DFT results

- orthorhombic AgBiSeBr2 (Cmcm, No. 63): DFT-r2SCAN electronic dielectric permittivity εel (r2SCAN meta-GGA) 8.33
- marcasite FeS2, spin polarisation off: DFT-r2SCAN calculated E_gap 1.34 eV
- tetragonal Sr3Pd4Pt2Zn6 (I4/mmm, No. 139): r2SCAN+rVV10 mass per unit volume 8.51 g/cm³, energy relative to competing phases 22 meV/atom, atomization energy per atom 3.70 eV atom⁻¹, total DOS at the Fermi energy 0.30 per eV per atom
- antiperovskite Fe3PtN: r2SCAN+rVV10 total magnetic moment per atom 1.74 μB per atom; vs lab value: saturation moment per atom = 1.58 μB (fcc)
- Li2B3C3 (P63/mcm): DFT-PBE total magnetic moment per atom 0.00 μB per atom
- CaNiSi2 (Cmcm): DFT-r2SCAN volume per atom 16.7 Å^3/atom
- monoclinic Rb2Nb3Tc3Te6 (Pm, No. 6): DFT-HSE06 calculated E_gap 0.15 eV
- PbAl2S4 (Cccm): DFT-HSE06 calculated smallest direct gap 3.49 eV
- rhombohedral FeAlO2 (R-3m, No. 166): r2SCAN+U volume per atom 10.2 Å^3/atom
- tetragonal Al2SnTe4 (P4/n, No. 85): r2SCAN+rVV10 calculated smallest direct gap 1.16 eV
- BaZr(BO3)2 (R-3): DFT-r2SCAN calculated smallest direct gap 4.87 eV
- rhombohedral Be5B12 (R3m, No. 160): r2SCANh total magnetic moment per atom 0.00 μB per atom
- monoclinic RuOF2 (C2/c, No. 15): a study of an altermagnet's splitting in HSE06 (with r2SCAN's k-mesh correction) (remark: from a coarse k-mesh) HSE06-calculated average altermagnetic (AM) splitting of opposite-spin bands 0.039 eV
- NaLiBa2F6 (Fm-3m): DFT-r2SCAN mass per unit volume 5.12 g/cm³, energy relative to competing phases 44 meV/atom, atomization energy per atom 4.90 eV atom⁻¹
- orthorhombic Rh3Te2 (Cmcm, No. 63): DFT-r2SCAN mass per unit volume 10.39 g/cm³, energy relative to competing phases 36 meV/atom, atomization energy per atom 4.45 eV atom⁻¹, total DOS at the Fermi energy 0.62 per eV per atom
- rhombohedral KPrTe2 (R-3m, No. 166): DFT-r2SCAN (remark: 4f moments left out) total magnetic moment per atom 0.00 μB per atom
- tetragonal CoS (P4_2/mnm, No. 136): DFT-r2SCAN ΔHf -0.45 eV atom⁻¹; vs lab value: CoS (P63/mmc): formation enthalpy = -20.2 kcal/mol (298 K)
- monoclinic GeHCl2F (P2_1/c, No. 14): r2SCAN+D4 ΔHf -1.22 eV atom⁻¹
- orthorhombic SrCdGeS4 (Ama2, No. 40): DFT-HSE06 calculated smallest direct gap 3.40 eV; vs lab value: band gap = 2.6 eV (powder)
- RaMnO2 (Cmcm), double counting: following, kelvin: 600: PBEsol+DMFT at 600 K magnetic-ion share of the DOS at whichever edge of that gap has the smaller share 0.0 %
- orthorhombic PbBiO2Br (Cmcm, No. 63): r2SCANh ΔHf -1.32 eV atom⁻¹
- monoclinic Sr2LaI7 (P2_1/m, No. 11): r2SCAN+rVV10 total magnetic moment per atom 0.00 μB per atom
- monoclinic LiBa2InS4 (C2, No. 5): DFT-r2SCAN ΔHf -1.69 eV atom⁻¹
- CaSe·2H2O (P4mm), compare: mixture: LDA against the same mixture LDA energy relative to the mixture of competing phases 48 meV/atom
- CNCl (Pmmn): r2SCAN+D4 volume per atom 19.8 Å^3/atom; vs lab value: volume = 21.63 Å³/atom (diffraction)
- hexagonal Tl2ThF6 (P-62m, No. 189): optB86b-vdW total magnetic moment per atom 0.00 μB per atom
- VCo2Pt2 (R-3m): DFT-r2SCAN mass per unit volume 14.00 g/cm³, energy relative to competing phases 214 meV/atom, atomization energy per atom 5.25 eV atom⁻¹, total DOS at the Fermi energy 0.70 per eV per atom
- tetragonal CsMnSb (P4/nmm, No. 129): DFT-PBE ΔHf -0.20 eV atom⁻¹
- NbFe2Co4Al (P4/mmm): DFT-r2SCAN mass per unit volume 7.88 g/cm³, atomization energy per atom 5.00 eV atom⁻¹, total DOS at the Fermi energy 0.388 per eV per atom
- rhombohedral MgTiWB6 (R3m, No. 160): DFT-PBE volume per atom 8.7 Å^3/atom
- tetragonal YZn12 (I4/mmm, No. 139): DFT-PBE ΔHf -0.18 eV atom⁻¹
- Ir3SBr7 (P3m1): vdW-DF3-opt2 volume per atom 24.3 Å^3/atom